Simulation summary

r2SCAN+D3(BJ) predicts that a (110) slab of HfCd (#129) (film thickness 8.6 Å) has a surface energy of 1.80 J/m². MS2 gives the point defect V(B)^{×} in a sheet of BN (supercell size: 32 atoms) an ionisation energy of 5.91 eV. SevenNet-l3i5 (machine-learned potential) predicts that B20 NiSi has a volume per atom of 11.5 Å3/atom. Experiment gives NiSi (Pnma) a volume of 12.10 Å³/atom (diffraction). r²SCAN predicts that the point defect Mg(i)^{×} in cubic double perovskite Ba2MgWO6 (30-atom simulation cell, with respect to the elemental phases) (remark: doubtful: it includes the strain energy of another functional's geometry) has a defect formation enthalpy ΔHf of 4.15 eV. r²SCAN predicts that the point defect V(S)^{×} in Zr2CS MAX phase (#194) (32-atom simulation cell, with respect to the elemental phases) (remark: doubtful: it includes the strain energy of another functional's geometry) has a defect formation enthalpy ΔHf of 4.34 eV. GGA-PBE predicts that a (11-20) slab of wurtzite ZnSe (#186) (film thickness 8.1 Å) has an EA of 3.80 eV. When ZnSe (cubic, F-43m) is measured, the electron affinity is 4.09 eV. SCAN gives Ge7C (#156) (remark: doubtful) a density of electronic states g(E) within roughly 0.4 eV on either side of the Fermi level of 0.110 states/eV per atom. SCAN gives P substituting for S (site 1 of 3) in Zr2S3Te (P3m1) (under +3% of biaxial strain in the (0001) plane (on the ordered crystal's own axes), 16.7% P) a density of electronic states g(E) within roughly 0.4 eV on either side of the Fermi level of 0.454 states/eV per atom. EAM (force field) gives a (0001) slab of omega-Zr (film thickness 8.3 Å) a surface energy of 1.68 J/m². When Zr (α (hcp), P63/mmc) is measured, the mean surface energy is 1.9 J/m². PET-OMAD-S (machine-learned potential) gives SnGeS3Se (#12) a Hill-averaged shear modulus GH of 29.26 GPa, a Young's modulus (Voigt–Reuss–Hill average) of 71.78 GPa, a maximum phonon frequency at Γ (simulation cell) of 325.9 cm⁻¹, a mixing energy relative to Sn2S3Se and Ge2S3Se in the R-3m structure of 12.87 meV/atom, a Poisson's ratio from the Hill-averaged bulk and shear moduli of 0.227 and a vL (polycrystal) of 4.199 km/s. r²SCAN gives a two-dimensional crystal of WSSe (remark: doubtful) an ionisation energy of 5.25 eV. PET-OMat-S (machine-learned potential) gives the point defect Pb(i)^{×} in B1 PbTe (32-atom cell, Te-rich growth conditions) a defect formation enthalpy ΔHf of 2.60 eV. GLLB-SC predicts that SnPtSSe3 (#6) (remark: doubtful) has an electron effective mass m* of 0.38 mₑ. GGA-PBEsol gives the point defect S(i)^{×} in GdS (#225) (supercell size: 32 atoms) (remark: not the ground state; doubtful) a total spin magnetic moment of the cell of 108.5 μB. PBE+rVV10L predicts that a slab model of the (100) surface of MnAlGe (approximately 10 Å thick, with Na on the outermost Mn sites) has a density of electronic states g(E) within roughly 0.2 eV on either side of the Fermi level of 0.492 states/eV per atom, a spin polarization around the Fermi energy of -6.69 % and a largest on-site spin moment of 2.458 μB. GGA-PBEsol gives Ti2GeSi3 (C2) a density of electronic states g(E) within roughly 0.2 eV on either side of the Fermi level of 0.365 states/eV per atom. LDA predicts that Ti2GaAs3 (#187) has a density of electronic states g(E) within roughly 0.4 eV on either side of the Fermi level of 0.618 states/eV per atom. MACE-MPA-0+D3(BJ) (machine-learned potential) predicts that Cr substituting for Mo in WMoS2Se2 (P-6m2) (1 in 4) has a substitutional energy of 1.34 eV. vdW-DF-C09 gives a slab model of the (001) surface of MgHg2 (about 14 Å thick, orientation given in the ordered crystal's axes, with silver in place of the outermost mercury) a density of electronic states g(E) within roughly 0.2 eV on either side of the Fermi level of 0.374 states/eV per atom. PBE+D3(BJ) gives the point defect I(Te) (site 1 of 4) in WTe2 (#31) (12.5% I substitution) a cell parameter a of 3.485 Å, a b-axis lattice constant of 6.263 Å, a cell parameter along the c axis of 13.96 Å and a ⟨dNN⟩ (dopant site, 3-fold coordination) of 2.850 Å. RPBE predicts that In5GaSb6 (#6) (remark: doubtful: it includes the strain energy of another functional's geometry) has an E_form of -0.14 eV per atom. WC gives a (001) slab of baddeleyite-type TiO2 (#14) (film thickness 7.5 Å) (remark: doubtful: it includes the strain energy of another functional's geometry) a surface energy of 0.95 J/m². As measured, TiO2 (rutile, P42/mnm) has a mean surface energy of 2.2 J/m² (surface enthalpy). GGA-PBE predicts that a sheet of Mo2S2SeTe (Pm) (2 layers) (remark: doubtful) has an EA of 3.54 eV. MACE-MPA-0+D3(BJ) (machine-learned potential) predicts that Zn2GaAlIn2O8 (#12) has an isotropic aggregate VS of 3.422 km/s and an elastic Debye temperature θD of 504.4 K. r²SCAN predicts that C substituting for N (3-fold site) in Sr6GaN5 (P63/mcm) (1 in 10) has a substitutional energy of 3.00 eV. r²SCAN gives GaAlAsP (#24) a maximum phonon frequency at Γ (simulation cell) of 432.3 cm⁻¹ and a mixing energy relative to GaAlP2 and GaAlAs2 in the P-4m2 structure of 3.285 meV/atom. LDA predicts that a two-dimensional crystal of rhombohedral BiI3 (#148) (3-layer stack) has an EA of 4.19 eV. GGA-PBE predicts that a (010) film of Ta2O5 (about 13 Å thick) has an EA of 4.58 eV. LDA predicts that Zr2Br3Cl5 (#1) has a volume per atom of 27.0 Å3/atom. GGA-PBEsol predicts that the point defect Al(Zn) (next to 2 S and 2 Se) in Zn3S2Se (#44) (1 out of 15) has a cell parameter a of 3.881 Å, a b-axis lattice constant of 11.63 Å, a cell parameter along the c axis of 5.480 Å, a ⟨dNN⟩ (dopant site, 4-fold coordination) of 2.355 Å and a change in average atomic volume of 1.835 %. HSE06@PBE gives a two-dimensional crystal of CaPb3I8 (#164) (2-layer stack) a calculated min. direct gap of 3.549 eV. LDA predicts that a (100) slab of RuSeTe (#31) (film thickness 7.9 Å) (remark: doubtful: it includes the strain energy of another functional's geometry) has a surface energy of 1.44 J/m².